Calculated properties

Calculations on CaHfO2F2(11-20) (R3m, rhombohedral) (3.7 Å film) with GGA-PBEsol yield a nearest-neighbor distance averaged over all atoms of 2.041 Å, a film thickness measured between the outermost atomic centers of 2.591 Å and a separation of the closest pair of atoms of 1.936 Å.

Calculations on La4ScIn3O12 (P-1) with HSE yield a calculated band gap of 5.06 eV.

Calculations on Si(110) (C2/m, monoclinic) (13.9 Å film, hydrogen-capped) with DFT-LDA yield a VBM depth below vacuum of 4.65 eV.

Calculations on vacancy-ordered double perovskite Cs2PtBr6(110) (Fm-3m, cubic) (15.0 Å film) with r²SCAN yield a surface energy σ of 0.13 J/m2.

Calculations on the (11-20) surface of Mg2PCl (P-6m2) (11.2 Å film) with MACE-MPA-0 (machine-learned potential) yield a surface energy σ of 0.26 J/m2.

With HSE06@PBE, we obtain for a neutral indium-on-aluminum antisite defect (In_Al) (site 1 of 2) in InGaAl2O6 (R3, rhombohedral) (40-atom cell) a calculated largest eigenvalue gap in the neighborhood of the Fermi level of 4.438 eV and a calculated electronic gap between occupied and empty levels of 4.438 eV.

Experimentally, undoped SiO2 (phase not stated) has a band gap of 9.0 eV (indirect). Calculations on an antimony dopant on a silicon site (Sb_Si) in SiO2 (I4/mcm, tetragonal) (1 in 8) with r2SCAN+D3(BJ) yield a calculated largest eigenvalue gap in the neighborhood of the Fermi level of 2.985 eV and a calculated electronic gap between occupied and empty levels of 0.838 eV.

With PET-OMat-S (machine-learned potential), we obtain for ZrFePdSi2 (I-4m2) a G_VRH of 78.50 GPa, an E_Hill of 203.4 GPa, an elastic modulus C11 of 235.1 GPa, an elastic modulus C12 of 130.9 GPa, an elastic modulus C13 of 116.1 GPa and an elastic modulus C33 of 302.3 GPa.

With GGA-PBEsol, we obtain for IrCoAl2 (P4/mmm, tetragonal) an a of 2.922 Å, a lattice parameter c of 5.792 Å, a density of 10.25 g/cc, a nearest-neighbor distance averaged over all atoms of 2.499 Å and a separation of the closest pair of atoms of 2.473 Å.

Calculations on a neutral missing ruthenium atom (v_Ru) in RuAl (R-3m, rhombohedral) (under -1.5% of biaxial strain in the (111) plane, 32-atom cell) with GGA-PBE yield a DOS within ~0.4 eV of E_F of 0.699 states/eV per atom.

Measurements on Cu2CdSnS4 (I-42m) find a band gap of 1.4 eV (tetragonal). Calculations on stannite Cu2CdSnS4 with GGA-PBE yield a calculated largest eigenvalue gap in the neighborhood of the Fermi level of 0.624 eV and a calculated electronic gap between occupied and empty levels of 0.000 eV.

With DFT-LDA, we obtain for AlBN2(11-20) (P3m1, trigonal) (4.3 Å film) a VBM depth below vacuum of 5.19 eV.

With PBE+D4, we obtain for InAl4P3As2(010) (Cm, monoclinic) (4.0 Å film) (remark: doubtful: it includes the strain energy of another functional's geometry) a surface energy σ of 0.82 J/m2.

In the lab, PdGe (Pnma) shows a volume of 15.75 Å³/atom (diffraction). Calculations on MnP-type PdGe (Pnma, orthorhombic) with GGA-PBEsol yield a mean atomic volume of 15.8 A^3/atom.

With PBE+D3(BJ), we obtain for a bismuth dopant on a tellurium site (Bi_Te) (site 1 of 2) in Sn4SSe5Te2 (P3m1, trigonal) (16.7% Bi) a DOS within ~0.4 eV of E_F of 0.279 states/eV per atom.

Calculations on a 2D sheet of RuPd4AlI2 (I4/mmm, tetragonal) (1 layer) with GGA-PBE yield a DOS within ~0.2 eV of E_F of 0.841 states/eV per atom.

With r²SCAN, we obtain for AgO(001) (P21/c, monoclinic) (8.1 Å film) a surface energy σ of 0.90 J/m2.

With PBE+D3, we obtain for S substituting for Br in Al2Se2ClBr (Pmm2) (under -1.2% of biaxial strain in the (001) plane (on the ordered crystal's own axes), 1 in 4) a substitution energy E_sub of 1.23 eV.

Calculations on a neutral missing nickel atom (v_Ni) in a sheet of NiO2 (under -1.5% of biaxial strain in its plane, 36-atom cell) with GGA-PBEsol yield a calculated largest eigenvalue gap in the neighborhood of the Fermi level of 0.610 eV and a calculated electronic gap between occupied and empty levels of 0.231 eV.

Calculations on CoCu (P4/mmm, tetragonal) with GGA-PBE yield a compression modulus of 166 GPa.

With PET-OMAD-S (machine-learned potential), we obtain for Li4CuAg3S4 (I-42m, tetragonal) a compression modulus of 63 GPa.

Calculations on a neutral La vacancy in L12 La3In (Pm-3m) (32-atom cell, In-rich) with r²SCAN (remark: doubtful) yield a formation energy of 0.60 eV.

With GGA-PBE, we obtain for the (111) surface of Au3Cu (Pm-3m) (9.2 Å film) (remark: doubtful: the k-mesh, or the interpolation on it, may be too coarse) a work function of 5.13 eV.

With PET-OMat-S (machine-learned potential), we obtain for ordered Mg0.5Cd0.5Te(11-20) (P3m1, trigonal) (9.1 Å film) a surface energy σ of 0.22 J/m2.